Calculated properties

1. chalcopyrite-type LiPN₂, (1 1 0) facet: r²SCAN γ_surf 2.1 J/m^2
2. L21 AlTaFe₂, temperature: 300, bands: hse06, carriers: electrons, doping: 19: phonons at Γ and the response to a field (r²SCAN) zero-frequency dielectric constant ε(0) given to AMSET 48.8, effective polar phonon frequency in energy units 41 meV
3. SnIn₂CdP₄ (#121), temperature: 300: Boltzmann equation in r²SCAN+rVV10 average κ_lat (r2SCAN+vdW, 300 K) 26.7 W/m-K, lattice contribution to the thermal conductivity along the least conducting axis at 300 K, calculated by solving the BTE with the r²SCAN functional 26.68 W/m-K, lattice thermal conductivity anisotropy ratio κ_max/κ_min at 300 K (BTE, r2SCAN) 1.00, average phonon linewidth-to-frequency ratio at 300 K from the Boltzmann transport equation with r2SCAN 0.37 %, fractional contribution of intermode tunnelling to κph at T = 300 K from the phonon Boltzmann equation in r2SCAN 0.30 %
4. W₆HfO₁₄ (#143): r²SCAN+U net spin moment 0.0 Bohr magnetons per atom
5. IrNi₂ (#63): r²SCAN mass per unit volume 14.32 g/cm³, decomposition energy ΔEd (compound minus competing phases) 29 meV/atom, cohesive energy 5.46 eV per atom, electronic DOS g(EF) 0.83 per eV per atom
6. Ga₃NaN₃H (#156), temperature: 300: HSE maximum directional lattice thermal conductivity κ_lat at T = 300 K (BTE with HSE06 force constants) 44.58 W/m-K, isotopically pure mean κL at 300 K (HSE06, BTE) 33.39 W/m-K, Γ_4ph/Γ_total of heat-carrying modes (300 K, BTE, HSE06) 10.2 %, HSE06 BTE mean free path Λ50 at 50% thermal conductivity accumulation at 300 K 57.0 nm, lattice thermal conductivity along the a axis at 300 K from the Boltzmann transport equation with HSE06 44.58 W/m-K, phononic thermal conductivity κph parallel to the crystallographic b axis at 300 K from the BTE at the HSE06 level 44.58 W/m-K
7. Ni₃Mn₄As₄ (#215), (1 0 0) facet: r²SCAN γ_surf 1.2 J/m^2
8. NiCs₃O₃ (#2), temperature: 300: Boltzmann equation in r²SCAN+U (remark: without scattering by spins) mean phonon thermal conductivity κph at 300 K calculated using r2SCAN with a Hubbard U correction 0.52 W/m-K, κ_lat along the lowest-conductivity axis (T = 300 K, BTE, r²SCAN+U) 0.43 W/m-K, lattice thermal conductivity anisotropy κ_max/κ_min at 300 K (r2SCAN+U, BTE) 1.43
9. Hf₃MgN₄ (#221): r²SCAN mass per unit volume 11.37 g/cm³, decomposition energy ΔEd (compound minus competing phases) -18 meV/atom, electronic DOS g(EF) 0.14 per eV per atom
10. LiBaSn (P63/mmc): r²SCAN atomic volume 33 Å^3/atom
11. MnGaO3 (Pmma), temperature: 300: HSE (remark: without scattering by spins) maximum directional lattice thermal conductivity κ_lat at T = 300 K (BTE with HSE06 force constants) 14.99 W/m-K, isotopically pure mean κL at 300 K (HSE06, BTE) 8.29 W/m-K, lattice thermal conductivity along the a axis at 300 K from the Boltzmann transport equation with HSE06 4.70 W/m-K, phononic thermal conductivity κph parallel to the crystallographic b axis at 300 K from the BTE at the HSE06 level 14.99 W/m-K, κL along c at 300 K (HSE06, phonon BTE) 5.06 W/m-K
12. NiCd₂O₄ (#91): r²SCAN+U atomic volume 12 Å^3/atom
13. alpha-Zr (P63/mmc), (11-20) surface: r²SCAN+D4 γ_surf 1.8 J/m^2 [observed: Zr (α (hcp), P63/mmc): mean surface energy = 1.9 J/m²]
14. WTiC₂ (#194): r²SCAN formation enthalpy -0.6 eV per atom
15. rock-salt SrTe (#225): Boltzmann equation in r²SCAN+rVV10 fractional contribution of intermode tunnelling to κph at T = 300 K from the phonon Boltzmann equation in r2SCAN 0.48 %, lattice thermal conductivity anisotropy ratio κ_max/κ_min at 300 K (BTE, r2SCAN) 1.00, lattice contribution to the thermal conductivity along the least conducting axis at 300 K, calculated by solving the BTE with the r²SCAN functional 11.19 W/m-K, average phonon linewidth-to-frequency ratio at 300 K from the Boltzmann transport equation with r2SCAN 0.83 %, κl,avg (300 K, phonon BTE, r2SCAN) 11.19 W/m-K
16. BiB₃O₆ (#33): r²SCAN atomic volume 9 Å^3/atom [observed: BiB3O6 (C2): volume = 11.13 Å³/atom (diffraction)]
17. WBO₄ (#88): r²SCAN+U formation enthalpy -2.1 eV per atom
18. LaNdAl2O6 (R32), temperature: 300: r²SCAN lattice thermal conductivity κL in the c direction at 300 K from the phonon BTE with the r2SCAN functional 8.40 W/m-K
19. NdN (P63/mmc): r²SCAN formation enthalpy -1.5 eV per atom [observed: NdN (NaCl type, Fm-3m): formation enthalpy = -73 kcal/mol]
20. Fe3Ni (Fm-3m): r²SCAN minimum plasma frequency over all directions 6.73 eV, largest principal value of the plasma frequency tensor 6.73 eV, ωp,a 6.73 eV, plasma frequency along the b axis 6.73 eV, ωp,c 6.73 eV, RMS Fermi velocity vF,rms 5.27 10⁵ m/s
21. ScTlS₂ (#194): r²SCAN bulk modulus B 56 GPa
22. pyrite-type RuTe₂: r²SCAN mass per unit volume 8.85 g/cm³, decomposition energy ΔEd (compound minus competing phases) 11 meV/atom, cohesive energy 4.00 eV per atom [observed: density = 9.066 g/cm³ (pyrite)]
23. ZnGaAsS (Pmm2): r²SCAN+rVV10 bulk modulus B 76 GPa
24. ordered Zr₀.₅Ti₀.₅ (#59): r²SCAN formation enthalpy 0.1 eV per atom